DFT results

Al2AsSb (R3m, no. 160), +2% [11-20] uniaxial strain; PBE; a-axis length: 4.232 Å; c: 20.70 Å; ρ_calc: 3.840 g cm⁻³; mean nearest-neighbour (NN) spacing: 2.543 Å; minimum distance from Al to its nearest neighbors: 2.489 Å; d_max from Al to its first coordination shell: 2.690 Å
dihafnium nitride (P4_2/mnm, no. 136); r2SCAN; a-axis length: 5.314 Å; c: 3.241 Å; ρ_calc: 13.46 g cm⁻³; mean nearest-neighbour (NN) spacing: 2.222 Å; minimum distance from Hf to its nearest neighbors: 2.222 Å; d_max from Hf to its first coordination shell: 2.233 Å
L12 Rh3Th; r2SCAN; a-axis length: 4.103 Å; ρ_calc: 13.00 g cm⁻³; mean nearest-neighbour (NN) spacing: 2.901 Å; vs lab value: a = 4.11 Å (AuCu3 type, polycrystal, 298 K, about 2% off stoichiometry, Rh-poor, X-ray powder diffraction)
Ba2O9SrTi3 (Amm2, no. 38), under biaxial strain of +2.4% in the (001) plane; PBEsol; a-axis length: 4.030 Å; cell parameter along the b axis: 5.753 Å; c: 16.68 Å; ρ_calc: 5.580 g cm⁻³; mean nearest-neighbour (NN) spacing: 2.065 Å; minimum distance from Sr to its nearest neighbors: 2.602 Å
yttrium metaborate (Ibam, no. 72), under biaxial strain of +1.2% in the (100) plane; r2SCAN; a-axis length: 6.013 Å; cell parameter along the b axis: 8.427 Å; c: 7.852 Å; ρ_calc: 3.628 g cm⁻³; mean nearest-neighbour (NN) spacing: 1.479 Å; minimum distance from B to its nearest neighbors: 1.337 Å
TaNbN2 (Pmma); r2SCAN; a-axis length: 5.608 Å; cell parameter along the b axis: 2.961 Å; c: 5.130 Å; ρ_calc: 11.77 g cm⁻³; mean nearest-neighbour (NN) spacing: 2.208 Å; minimum distance from Ta to its nearest neighbors: 2.205 Å
Si8Ti3Zr (Amm2, no. 38), +0.8% [010] uniaxial strain; r2SCAN; a-axis length: 7.162 Å; cell parameter along the b axis: 3.603 Å; c: 13.88 Å; ρ_calc: 4.261 g cm⁻³; mean nearest-neighbour (NN) spacing: 2.507 Å; minimum distance from Ti to its nearest neighbors: 2.589 Å
Bi2O6RuTi (P4/mmm, no. 123); PBEsol; a-axis length: 5.514 Å; c: 3.954 Å; ρ_calc: 9.155 g cm⁻³; mean nearest-neighbour (NN) spacing: 2.109 Å
NbO6Pb2Sc (Amm2, no. 38), under biaxial strain of -2% in the (001) plane; PBEsol; a-axis length: 7.872 Å; cell parameter along the b axis: 5.678 Å; c: 5.994 Å; ρ_calc: 8.035 g cm⁻³; mean nearest-neighbour (NN) spacing: 2.026 Å; d_max from Pb to its first coordination shell: 2.439 Å
LaAgOSe (I41md), at 2 GPa; PBEsol; a-axis length: 4.675 Å; c: 13.95 Å; ρ_calc: 7.444 g cm⁻³; mean nearest-neighbour (NN) spacing: 2.351 Å; minimum distance from La to its nearest neighbors: 2.279 Å; d_max from La to its first coordination shell: 2.279 Å
Ru2PtAg (P3m1), -1.5% biaxial strain in the (0001) plane; r2SCAN; a-axis length: 2.706 Å; c: 27.60 Å; ρ_calc: 14.38 g cm⁻³; mean nearest-neighbour (NN) spacing: 2.648 Å; minimum distance from Ag to its nearest neighbors: 2.706 Å; d_max from Ag to its first coordination shell: 2.929 Å
bct Sn (I4/mmm); PBEsol; a-axis length: 3.914 Å; c: 3.421 Å; ρ_calc: 7.522 g cm⁻³; mean nearest-neighbour (NN) spacing: 3.254 Å; vs lab value: a = 3.182, c = 5.831 Å (diffraction); Sn (body-centred tetragonal, I41/amd): density 7.28 g/cm³